Calculated properties

Calculations on W2CrSi2C5 (P3m1) with SevenNet-l3i5 (machine-learned potential) yield a volume of 11.4 Å³/atom.

Calculations on ordered MgS0.8Te0.2 (I-4m2) with DFT-r2SCAN yield a volume of 24.6 Å³/atom.

Calculations on Ti6O (P-31m) with DFT (LDA) yield a volume of 14.4 Å³/atom. When it is measured, the volume is 15.43 Å³/atom (diffraction).

Calculations on SnBi4Se7 (P-3m1) with r²SCAN+rVV10 yield a volume of 28.6 Å³/atom.